Compound, Space group, expt., Theory, Result
Rb2Sn2O3, #166, "a = 6.086, c = 15.101 Å (diffraction)", GGA-PBE, ρ 4.398 g/cm^3; average distance from each atom to its closest neighbor 2.380 Å; cell parameter a 6.238 Å; c-axis lattice parameter 15.34 Å; mean separation ⟨d⟩ between rubidium and its 6 closest neighbors 3.123 Å
Ti2SnGeO8, #71, -, GGA-PBEsol, ρ 5.417 g/cm^3; average distance from each atom to its closest neighbor 1.928 Å; cell parameter a 5.975 Å; b 6.506 Å; c-axis lattice parameter 6.546 Å; mean separation ⟨d⟩ between tin and its 6 closest neighbors 2.047 Å